DFT results

At the TPSS level, manganese telluride (No. 225) (FM spin arrangement) shows a net spin moment of 2.18 Bohr magnetons per atom.

At the DFT (LDA) level, MnCoFe2 (No. 12) shows a net spin moment of 0.00 Bohr magnetons per atom.

According to DFT-PBEsol, RuCo5Ni (No. 8) (uniaxial strain ∥ [010]: +2.4%) has a net spin moment of 1.23 Bohr magnetons per atom.

At the r2SCAN+D3(BJ) level, Ca2OsGaO6 (No. 225) (remark: not the ground state) shows a net spin moment of 0.30 Bohr magnetons per atom.

According to DFT-PBE, MnFePdNi5 (No. 123) (remark: doubtful) has a net spin moment of 1.25 Bohr magnetons per atom.

At the optB88-vdW level, Ba2TaRuO6 (No. 123) shows a net spin moment of 0.08 Bohr magnetons per atom.

According to DFT (LDA), Fe2PtNi (No. 47) (-0.8% isotropic strain within the (010) plane) has a net spin moment of 1.53 Bohr magnetons per atom.

According to DFT (LDA), MnZn (No. 221) (remark: not the ground state) has a net spin moment of 0.00 Bohr magnetons per atom.

According to PBE+U, Eu2BO3Br (P21/c) has a net spin moment of 2.00 Bohr magnetons per atom.

At the vdW-DF-cx level, MoTiTe4 (No. 123) shows a net spin moment of 0.36 Bohr magnetons per atom.

According to DFT-r2SCAN, O3-potassium chromium disulfide (FM spin arrangement) has a net spin moment of 0.75 Bohr magnetons per atom.

At the r2SCAN+rVV10 level, Cr4NbN5 (No. 71) shows a net spin moment of 1.06 Bohr magnetons per atom.

At the DFT-PBE level, CoFeNi2 (P4mm) shows a net spin moment of 1.37 Bohr magnetons per atom.

According to WC, MnP-type iron arsenide (+1.2% isotropic strain within the (010) plane) has a net spin moment of 0.00 Bohr magnetons per atom.

At the LDA+U level, sodium ferrite (No. 12) shows a net spin moment of 0.00 Bohr magnetons per atom. Measurements on NaFeO2 (R-3m) find a saturation moment per atom of 1.25 μB (in a saturating field, pulsed-field magnetization to 25 T).

At the DFT-PBE level, MnFePt2 (No. 123) (lattice parameters set to MnFeNi2 values) shows a net spin moment of 1.24 Bohr magnetons per atom.

According to PBE+D3(BJ), Zr2VSe3Te3 (No. 156) has a net spin moment of 0.13 Bohr magnetons per atom.

According to DFT-r2SCAN, Ag3Co3MnO8 (No. 166) has a net spin moment of 0.20 Bohr magnetons per atom.

According to DFT-PBEsol, PdNi (No. 166) (-2% isotropic strain within the (0001) plane) has a net spin moment of 0.52 Bohr magnetons per atom.

At the DFT-r2SCAN level, Co3IrSiGe (No. 6) shows a net spin moment of 0.51 Bohr magnetons per atom.

At the DFT-PBEsol level, CaCu5-type LaCo5 (P6/mmm) shows a net spin moment of 1.12 Bohr magnetons per atom. When it is measured, the saturation moment per atom is 1.18 μB (CaCu5 type).

At the PBE+U level, LiCu2CrF7 (C2/c) shows a net spin moment of 0.36 Bohr magnetons per atom.

At the DFT (LDA) level, MnTe2 (Pa-3) shows a net spin moment of 0.84 Bohr magnetons per atom.

At the DFT-PBE level, Ru3Cu3Al2 (No. 166) shows a net spin moment of 0.28 Bohr magnetons per atom.